Calculated properties

| formula | space group | system | method | remark | result | measured |
|---|---|---|---|---|---|---|
| Ag2TeCl6 | R-3 | sheet, 2 layers | HSE06+D3(BJ) | - | ionization potential 7.8 eV | - |
| KHBr2 | P63/mmc | (11-20) surface, 5.1 Å film | HSE06 | - | surface energy 0.1 J/m² | - |
| rhombohedral Cr₂Ti₃C₂N₃ | R3̄m | neutral V_Cr center, cell size N_atoms = 40 | r²SCAN | - | mean outward shift of the defect site's first shell of neighbours 0.064 Å; largest shift of a host atom 0.099 Å | - |
| Co₂Se₃ | - | (0001)-cut slab, thickness t ≈ 10 Å | PBEsol | doubtful: the cells may differ in a second way, such as a distortion that only some of them made, so their differences needn't come from the stated change | density of states within about 0.2 eV of the Fermi level 0.724 states/eV per atom | - |
| orthorhombic K₂BrClF₂ | Fmm2 | - | GW (G0W0 from HSE06) | - | theoretical band gap 6.4 eV | - |
| monoclinic Ga₂In₂P₃Sb | Pm | Se_Sb center, 1-in-4 replacement | r²SCAN | doubtful | substitution energy -1.2 eV | - |
| cubic Al₁₂NbTi₃ | Im3̄m | - | vdW-DF | - | density of states within about 0.4 eV of the Fermi level 0.572 states/eV per atom | - |
| tetragonal PdPtZr₆(100) slab | I4/mmm | film thickness 7.0 Å | r²SCAN | - | work function 3.8 eV | - |
| hexagonal In₂SeS | P6₃mc | 2D form, 1L | LDA | - | mean electron mass 0.19 electron masses | - |
| Y4RuIr2 | R-3m | - | PBEsol | - | volume 22 Å³ per atom | - |
| triclinic AgRb₂PS₄ | P1̄ | - | HSE06 | - | lattice constant a 6.710 Å; lattice constant b 6.988 Å; lattice constant c 11.15 Å; density 3.196 g/cm³; mean distance to the nearest neighbour 2.435 Å; shortest distance between two atoms 2.025 Å | a = 6.6, b = 6.856, c = 10.943 Å (on the paper's own axes) |
| ZrNb2Al4 | I4/mmm | - | r²SCAN | - | volume 18 Å³ per atom | - |